Calculated properties

* Sr<sub>2</sub>SbCl (P3m1): PET-OMat-S (machine-learned potential) mean atomic volume 40.6 Å^3/atom
* LuInGa2O6 (P-3m1), -1% biaxial strain in the (0001) plane: PBEsol E(ε) − E(0) 2.170 meV per atom, average in-plane normal stress (+ tensile, − compressive) -2.817 GPa
* vacancy-ordered double perovskite Cs2PdI6, -1% uniaxial strain parallel to [110]: MACE-MPA-0 (machine-learned potential) (remark: without LO-TO splitting) top zone-centre optical mode 183 1/cm
* MnPTe<sub>3</sub>, two-dimensional (2D) nanosheet: LDA electron work function 4.57 eV
* Ti2PtPdSi4 (Pm), +2% uniaxial strain along [010], other dimensions held: rev-vdW-DF2 theoretical band gap 0.00 eV
* calcite-type scandium borate, applied [0001]–[1-100] shear of +3.6%: PBEsol theoretical band gap 4.17 eV
* HZO (P-4m2), +2.4% biaxial strain parallel to (001): PBE theoretical band gap 3.82 eV
* SnS2 (P6222): PBE mass per unit volume 2.724 g/cm^3, mean nearest-neighbour distance 2.436 Å, unit-cell parameter a 7.056 Å, lattice parameter c 7.755 Å, mean bond length between the S site and its 2 nearest neighbours 2.436 Å; vs lab value: SnS2 (α): density = 4.5 g/cm³
* HfTe2 (P-3m1), +3.6% biaxial strain in the (0001) plane: PBE near-Fermi-level density of states (DOS, window half-width ≈ 0.2 eV) 0.232 states/eV per atom, average electron speed at the Fermi level 4.039 10⁵ m/s
* tetragonal zirconia, uniaxially strained by +2.4% along [110]: LDA mean atomic volume 10.9 Å^3/atom; vs lab value: unstrained ZrO2 (P42/nmc): volume = 11.16 Å³/atom (diffraction)
* Ru<sub>3</sub>Co (Pmm2), at the lattice parameters of Ru<sub>3</sub>Ir: LDA net spin moment 0.06 μ_B/atom
* Sr<sub>2</sub>PbHf<sub>3</sub>O<sub>9</sub> (P4/mmm), applied [100]–[001] shear of +1.2%: PBE theoretical band gap 3.08 eV
* red lead (Pb<sub>3</sub>O<sub>4</sub>), uniaxially strained by -2% along [100]: PBEsol electron effective mass m* 0.37 m₀
* Cu<sub>3</sub>AsP<sub>2</sub>Cl<sub>2</sub> (Fmm2), at p = 1.5 GPa: PET-OMAD-S (machine-learned potential) mean atomic volume 18.5 Å^3/atom
* MoAl<sub>5</sub> (P6<sub>3</sub>22), uniaxially strained by +2% along [0001]: PET-OMat-S (machine-learned potential) mean atomic volume 15.5 Å^3/atom; vs lab value: unstrained MoAl5 (P6322): volume = 15.43 Å³/atom (diffraction)
* zincblende vanadium nitride: TPSS E<sub>form</sub> -0.81 eV per atom; vs lab value: VN (Fm-3m): formation enthalpy = -52 kcal/mol, or -1.13 eV/atom (298 K)
* ScIn<sub>3</sub>N<sub>4</sub> (Pm): HSE06 theoretical direct band gap 1.689 eV
* GaAlNAs (P3m1): LAK near-Fermi-level density of states (DOS, window half-width ≈ 0.2 eV) 0.056 states/eV per atom
* MgPbAl4O8 (F-43m): MACE-MPA-0 (machine-learned potential) speed of sound (longitudinal, polycrystalline) 6.677 km/s, aggregate shear-wave velocity V<sub>S</sub> 3.110 km/s, Debye characteristic temperature from elastic data 468.5 K
* graphite (carbon) (P6<sub>3</sub>/mmc), +2% biaxial strain parallel to (0001): rev-vdW-DF2 E(ε) − E(0) 25.19 meV per atom, average in-plane normal stress (+ tensile, − compressive) 22.51 GPa
* MgZnSe<sub>2</sub> (Cm), uniaxially strained by +2.4% along [001]: PBEsol longest Mg–X distance (X = first-shell neighbor) 2.607 Å, mean lateral strain ε<sub>lat</sub> -0.805 %
* HfZr<sub>2</sub>SnS<sub>8</sub> (C2/m), at the lattice parameters of HfTi<sub>2</sub>SnS<sub>8</sub>: HSE06 theoretical direct band gap 0.193 eV
* CeFeCoP<sub>2</sub> (I-4m2): PBE unit-cell parameter a 3.721 Å, lattice parameter c 10.85 Å, mass per unit volume 7.008 g/cm^3, mean nearest-neighbour distance 2.370 Å
* Ag2Cu2PCl (P4mm): LDA near-Fermi-level density of states (DOS, window half-width ≈ 0.2 eV) 0.147 states/eV per atom
* α-HGaO<sub>2</sub>, uniaxially strained by +0.75% along [010]: MACE-MPA-0 (machine-learned potential) mean atomic volume 8.6 Å^3/atom; vs lab value: unstrained HGaO2 (Pnma): volume = 8.22 Å³/atom (293 K, diffraction)
* HfMo2CN2 (P-3m1): MACE-MPA-0 (machine-learned potential) elastic modulus C<sub>44</sub> 78.34 GPa
* CsAsF6 (R-3): r2SCAN mean atomic volume 17.0 Å^3/atom
* Cs2CuInI6 (Fm-3m), at 4 GPa: PBE (remark: without LO-TO splitting) top zone-centre optical mode 151 1/cm
* NaScZr<sub>2</sub>O<sub>6</sub> (I-42m): PW91 orientationally averaged effective hole mass (harmonic average) 1.287 m₀
* RbGeBr<sub>2</sub>I (P4/mmm): PBE mean atomic volume 36.9 Å^3/atom
* Hf<sub>3</sub>ZrO<sub>8</sub> (Amm2), uniaxially strained by -2% along [001]: PBEsol mean atomic volume 10.8 Å^3/atom
* ScCu<sub>6</sub>Al<sub>6</sub> (Immm): r2SCAN (remark: doubtful: it includes the strain energy of another functional's geometry) E<sub>form</sub> -0.37 eV per atom